Calculations on TiWSi4 [F222, No. 22] with DFT (PBE) yield a density of states at the Fermi energy of 0.323 states/eV per atom.
Calculations on AlBN2 [Pm] (-1.2% biaxial strain in the (001) plane) with rev-vdW-DF2 yield a theoretical minimum direct band gap of 3.076 eV.
Calculations on FeCoNi2 [Cm, No. 8] with DFT (LDA) yield a magnetization M of 1.29 μB per atom.
Calculations on marcasite-type RuAs2 (+0.8% biaxial strain in the (001) plane) with MS2 yield a V/N of 16.7 Å³ per atom. In experiments on unstrained RuAs2 (Pnnm), the volume is 16.61 Å³/atom (diffraction).
Calculations on a sheet of VS2 with DFT (PBEsol) yield a workfunction of 5.50 eV.
Calculations on CoPdNiSi6 [Imm2] with r2SCAN+rVV10 yield a theoretical VBM–CBM gap of 0.00 eV.
With PET-OMat-S (machine-learned potential), we obtain for open-framework Si (Si24) (-1.5% biaxial strain in the (001) plane) a lowest zone-center optical phonon frequency (negative if imaginary) of 56.32 cm⁻¹.
With PBE+D3, we obtain for GeC [R-3m, No. 166] a V/N of 16.5 Å³ per atom.
Calculations on hcp La [P63/mmc] with DFT (PBEsol) yield a V/N of 34.5 Å³ per atom. When La (Fm-3m) is measured, the volume is 37.13 Å³/atom (diffraction).
With DFT (PBEsol), we obtain for InCrBr3 [P21/c, No. 14] (remark: doubtful: the gap is so narrow that the bands may be inverted) a me* of 1.03 m_e.
With PBE+D3(BJ), we obtain for Bi2S3 [Pnma, No. 62] a distance from bismuth to the furthest atom in its first coordination sphere of 3.227 Å.
With AM05, we obtain for fluorite-type Al2Cu [Fm-3m, No. 225] (started as I4/mmm) a DOS within ~0.2 eV of EF of 0.279 states/eV per atom, a mean Fermi speed of 11.56 10⁵ m/s and a total energy with respect to the Fm-3m structure of -0.76 meV per atom.
With DFT (r2SCAN), we obtain for hcp Sc [P63/mmc] (+2.25% biaxial strain in the (10-10) plane) a unit cell dimension c of 5.308 Å, a density of 2.913 g/cc, an average distance from each atom to its closest neighbor of 3.276 Å, a smallest first-neighbour distance of scandium of 3.276 Å, a distance from scandium to the furthest atom in its first coordination sphere of 3.404 Å and a strain perpendicular to the (10-10) plane of -1.594 %. In the lab, unstrained Sc (hexagonal, P63/mmc) shows a = 3.308, c = 5.265 Å and a density of 2.989 g/cm³.
With PET-OMat-S (machine-learned potential), we obtain for NaAsSe2 [R-3m, No. 166] (remark: without LO-TO splitting) a highest phonon wavenumber at q = 0 (without LO–TO splitting) of 215 cm⁻¹.
Calculations on rock salt LaTe with DFT (r2SCAN) yield a B0 of 59 GPa. When it is measured, the bulk modulus is 55 GPa.
With DFT (PBE), we obtain for Ce2SnSiO8 [I-4m2] (+1% biaxial strain in the (110) plane) a lattice parameter along the a axis of 7.165 Å, a unit cell dimension c of 6.721 Å, a density of 5.344 g/cc, an average distance from each atom to its closest neighbor of 1.892 Å, a smallest first-neighbour distance of cerium of 2.222 Å and a distance from cerium to the furthest atom in its first coordination sphere of 2.412 Å.